Computed values

* Pb2HgI6 (P3m1): rev-vdW-DF2 volumetric mass density 6.262 g cm⁻³, ⟨dNN⟩ 3.186 Å, cell parameter a 4.473 Å, cell length c 21.07 Å, avg. NN distance at the Hg site (6 neighbors) 3.085 Å
* NSc (#216), in the InN lattice: DFT-PBE direction-averaged optical dielectric constant 6.628; vs experimental value: NSc (Fm-3m): electronic permittivity = 8.3 (film, spectroscopic ellipsometry)
* VWSi4 (C2/m), +3% uniaxial strain along [010]: DFT-r2SCAN volume 13.2 Å³ per atom
* BaO₆PbTi₂ (#25), (100) biaxial strain, ε = +1.5%: DFT-PBE (remark: doubtful) me* 0.90 m₀
* CuFNSc (#156): DFT-r2SCAN enthalpy of formation -1.61 eV/atom
* MoS2, sheet, +2.4% biaxial strain in its plane: DFT-PBE electron affinity χ 4.70 eV
* ordered In₀.₂₅Ga₀.₂₅Al₀.₅N (#156): DFT-r2SCAN volume 11.9 Å³ per atom
* PbSiP2 (P3m1), -1.6% biaxial strain in the (0001) plane: PBE+D3 (remark: doubtful: so small a gap may close between the k-points) computed VBM–CBM gap 0.06 eV
* ordered Cd₀.₅Hg₀.₅Se₀.₅Te₀.₅ (#160): DFT (LDA) lowest zone-center optical phonon frequency (negative if imaginary) 24.38 cm^-1
* PtRu (#123), in the FeRu lattice: DFT-PBE (remark: without LO-TO splitting) highest Γ-point phonon frequency 326 cm^-1
* HfLa₂O₆Zn (#225): DFT-PBEsol me* 0.64 m₀
* In₂NSb (#115): DFT-PBE volume 24.8 Å³ per atom